Computed values

compound  space group  case  method  remark  result  expt.
rhombohedral Ti4Zr3N7  R3m  +3% [0001] uniaxial strain, lateral dimensions fixed  PBE  -  electronic DOS in a window of about ±0.4 eV centered on the Fermi energy 0.413 states/eV per atom; E_strain 12.64 meV atom⁻¹; applied uniaxial stress (σ > 0 for tension) 12.56 GPa  -
trigonal CrHfN2  P3m1  lattice parameters set to HfWN2 values  r2SCAN  -  total magnetic moment per atom 0.83 μ_B/atom  -
hexagonal Pt4MgCd  P-6  -  LAK  -  calculated E_gap 0.00 eV  -
cubic BaCsI3  Pm-3m  -  PBE  -  E_f -1.77 eV/atom  -
monoclinic Bi4AsO4Br  C2/m  -3% [100] uniaxial strain, lateral dimensions fixed  PBE  -  mean nearest-neighbour (NN) spacing 2.427 angstrom; minimum first-shell distance around Br 3.302 angstrom; largest Br–ligand distance in the first coordination shell 4.168 angstrom  -
Ge3Sn  P-3m1  -1.6% biaxial strain in the (0001) plane  PBEsol  -  lowest zone-center optical phonon frequency (negative if imaginary) 33.62 1/cm  -
tetragonal Mn2LaSi2  I4/mmm  uniaxial strain ε = +4.5% along [110]  PBE  -  lattice constant a 4.100 angstrom; lattice constant c 10.40 angstrom; mass per unit volume 5.796 g/cm^3; mean nearest-neighbour (NN) spacing 2.550 angstrom; minimum first-shell distance around Mn 2.403 angstrom; largest Mn–ligand distance in the first coordination shell 2.403 angstrom  unstrained Mn2LaSi2 (I4/mmm): a = 4.116, c = 10.615 Å (295 K, powder X-ray diffraction)
monoclinic VCo3Li3O8  C2/m  -  r2SCAN  -  maximum atom-resolved spin moment 0.940 μB  -
monoclinic SiGe  C2/c  -  PET-OMAD-S (machine-learned potential)  -  mean atomic volume 19.3 Å^3/atom  -
hexagonal Fe3LaSi2  P6/mmm  ε_biax = -2.4% in the (0001) plane  MACE-MPA-0 (machine-learned potential)  -  E_strain 14.69 meV atom⁻¹; average of the two in-plane principal stresses (tension taken as positive) -6.957 GPa  -
hexagonal GeZnSSe  P-6m2  -  rev-vdW-DF2  -  mass per unit volume 3.930 g/cm^3; mean nearest-neighbour (NN) spacing 2.451 angstrom; lattice constant a 3.863 angstrom; lattice constant c 16.28 angstrom; mean distance between the germanium site and the 3 closest atoms 2.529 angstrom  -
InGa2Al3N6  Cm  -  PBEsol  -  mean atomic volume 11.5 Å^3/atom  -
Ti2C  R-3m  -  r2SCAN  doubtful: it includes the strain energy of another functional's geometry  E_f -0.76 eV/atom  -
Sr2BiNbO6  Pmm2  -  PBEsol  -  electron effective mass 1.79 m₀  -
B2 TiRu  Pm-3m  at 1.5 GPa  PBE  -  lattice constant a 3.074 angstrom; mass per unit volume 8.518 g/cm^3; mean nearest-neighbour (NN) spacing 2.662 angstrom; minimum first-shell distance around Ru 2.662 angstrom; largest Ru–ligand distance in the first coordination shell 2.662 angstrom; volume change -0.685 %  TiRu (CsCl type, Pm-3m) at ambient pressure: a = 3.06 Å
WMo4S10  Cm  +1% biaxial strain in the (100) plane  LDA  -  calculated E_gap 0.75 eV  Mo0.8W0.2S2 (alloy): optical gap = 1.82 eV (A exciton emission peak, exfoliated monolayer, photoluminescence)
hexagonal RuN  P-62m  -  r2SCAN  -  electronic DOS in a window of about ±0.2 eV centered on the Fermi energy 0.900 states/eV per atom  -
hexagonal NbMoTe4  P-6m2  -  rev-vdW-DF2  -  electronic DOS in a window of about ±0.2 eV centered on the Fermi energy 0.582 states/eV per atom  -
Mn2SSe  P-6m2  at 15 GPa  PBE  -  total magnetic moment per atom 0.00 μ_B/atom  -
h-BN  P63/mmc  +1.6% [1-100] uniaxial strain, lateral dimensions fixed  HSE06@PBE  -  calculated E_gap 4.69 eV  unstrained BN (hexagonal, P63/mmc): band gap = 5.97 eV (bulk)
tetragonal NbSi2C3  I-4m2  uniaxial strain ε = -3% along [001]  LAK  -  electronic DOS in a window of about ±0.2 eV centered on the Fermi energy 0.417 states/eV per atom  -
monoclinic PtVSe4  P2/m  -  PBE+D3(BJ)  -  electronic DOS in a window of about ±0.2 eV centered on the Fermi energy 0.500 states/eV per atom; electron spin polarization in an energy window around EF 59.69 %; maximum atom-resolved spin moment 1.339 μB  -
HInO2  Pmn21  -2.4% biaxial strain in the (001) plane  PBEsol  doubtful  orientationally averaged effective hole mass (harmonic average) 1.554 m₀  -
trigonal Ca2SbCl  P3m1  -  PBEsol  -  mean atomic volume 33.1 Å^3/atom  -